First-principles data

We ran r2SCAN+D3(BJ) on cubic K<sub>3</sub>Sb and found that its orientationally averaged effective hole mass (harmonic average) is 0.611 m₀.
When trigonal indium gallium aluminum phosphide (InGaAlP<sub>3</sub>) (P3m1) (uniaxial strain ∥ [0001]: +0.8%) is calculated with DFT (PBEsol), the orientationally averaged effective hole mass (harmonic average) is 0.236 m₀, the elastic strain energy is 0.566 meV/atom and the uniaxial normal stress (compression negative) is 1.090 GPa.
We ran DFT (PBE) on ScInN2 (P-4m2) (+1% biaxial strain in the (001) plane) and found that its orientationally averaged effective hole mass (harmonic average) is 1.214 m₀, its elastic strain energy is 1.125 meV/atom and its avg. in-plane stress (+ = tension) is 1.237 GPa.
When argutite (GeO<sub>2</sub>) (12 GPa) is calculated with DFT (PBEsol), the orientationally averaged effective hole mass (harmonic average) is 1.208 m₀, the arithmetic mean of the Voigt and Reuss shear moduli is 134.8 GPa, the isotropic Young's modulus in the Voigt–Reuss–Hill (VRH) scheme is 350.4 GPa, the C11 is 347.1 GPa and the C12 is 264.0 GPa. In the lab, GeO2 (P42/mnm) at ambient pressure shows a C11 of 337.2 GPa (single crystal, ultrasonics) and a C12 of 188.2 GPa (single crystal, ultrasonics). In the lab, GeO2 (tetragonal, P42/mnm) at ambient pressure shows a shear modulus of 150 GPa and a Young's modulus of 378 GPa.